DFT results

GGA-PBE run on intermetallic PdAuSn [#139] finished: E_form = -0.30 eV atom⁻¹
revPBE run on MgZnO2 (magnesium zinc oxide) [#156] finished: E_form = -1.96 eV atom⁻¹
GGA-PBE run on B2 RuGa [Pm-3m] (remark: doubtful: it includes the strain energy of another functional's geometry) finished: E_form = -0.22 eV atom⁻¹; vs measured: formation enthalpy -70.8 kJ/mol, or -0.367 eV per atom (give or take 0.024, by direct synthesis calorimetry)
GGA-PBE run on Mo2RhCu [P4mm] (remark: doubtful: it includes the strain energy of another functional's geometry) finished: E_form = 0.12 eV atom⁻¹
GGA-PBEsol run on intermetallic Cu3Ga2 [#166] finished: E_form = -0.02 eV atom⁻¹
PW91 run on NbTiN2 (niobium titanium nitride) [#129] (remark: doubtful: it includes the strain energy of another functional's geometry) finished: E_form = -1.31 eV atom⁻¹
GGA-PBE run on intermetallic PtCuAl3 [#156] finished: E_form = -0.59 eV atom⁻¹
LDA run on ScGaAlN3 (scandium gallium aluminum nitride) [#107] (remark: doubtful: it includes the strain energy of another functional's geometry) finished: E_form = -1.39 eV atom⁻¹
PET-MAD-S 1.6 (machine-learned potential) run on intermetallic W3Nb [#221] finished: E_form = 0.55 eV atom⁻¹
r²SCAN run on SbCuS2 [P3m1] finished: E_form = -0.25 eV atom⁻¹; vs measured: SbCuS2 (Pnma): formation enthalpy -127 kJ/mol (at 298 K, by electromotive force measurements)
GGA-PBEsol run on BGaP2 [#115] finished: E_form = -0.20 eV atom⁻¹
PET-MAD-S 1.6 (machine-learned potential) run on intermetallic TaWCu2 [#225] finished: E_form = 0.45 eV atom⁻¹
SCAN run on NbVSi (niobium vanadium silicide) [#156] finished: E_form = 0.04 eV atom⁻¹
GGA-PBEsol run on LaCuSi (lanthanum copper silicide) [#194] finished: E_form = -0.62 eV atom⁻¹
GGA-PBE run on tetragonal C2La [#139] finished: E_form = -0.25 eV atom⁻¹; vs measured: formation enthalpy -17 kcal/mol (298 K)
GGA-PBEsol run on K2HgO2 (potassium mercury oxide) [#139] finished: E_form = -1.12 eV atom⁻¹
GGA-PBE run on Ga3PSb2 [#44] finished: E_form = -0.21 eV atom⁻¹
GGA-PBEsol run on CNNbRu [#160] finished: E_form = -0.34 eV atom⁻¹
WC run on TiS2 [I41/amd] finished: E_form = -1.36 eV atom⁻¹; vs measured: TiS2 (A (low-temperature solid), P-3m1): formation enthalpy -407.1 kJ/mol (298 K)
GGA-PBE run on LiF [Fm-3m] finished: E_form = -2.96 eV atom⁻¹; vs measured: formation enthalpy -147.45 kcal/mol (single crystal, 298.15 K)
GGA-PBEsol run on Al3PSb2 [I-4m2] finished: E_form = -0.22 eV atom⁻¹
r²SCAN run on CNNaO [#160] finished: E_form = -1.08 eV atom⁻¹; vs measured: formation enthalpy -405 kJ/mol (298.15 K, critically evaluated thermochemical data)
LDA run on HfPtSi [Pnma] finished: E_form = -1.16 eV atom⁻¹
PET-OMAD-S (machine-learned potential) run on hexagonal B2Hf finished: E_form = -1.05 eV atom⁻¹; vs measured: formation enthalpy -335.98 kJ/mol (AlB2 type, 298 K)